In experiments on MgSiO3 (R-3), the highest zone-centre phonon is 802 cm⁻¹ (powder, 293 K, Raman spectroscopy). rigid-ion Morse (force field) predicts that monoclinic MgSiO3 [Cm, no. 8] (remark: doubtful: it relaxed to a cell whose proportions differ from the given one's by over 8%; without LO-TO splitting) has a top zone-centre optical mode of 964 cm^-1.
DFT-PBEsol predicts that a nanosheet of InSbS3 (same cell size and shape as InSbSe3) (remark: doubtful) has an electron affinity of 5.2 eV.
DFT-PBEsol gives monoclinic CoAs2 [P21/c, no. 14] ([010], [001] shear strain component = +1.5%) an average nearest-neighbour interatomic distance of 2.309 Å, a shortest As–X distance (X in the first shell) of 2.281 Å and a largest As–ligand distance in the first coordination shell of 2.488 Å.
PET-OMat-S (machine-learned potential) predicts that rhombohedral SnSSe [R3m, no. 160] has an incompressibility of 35 GPa.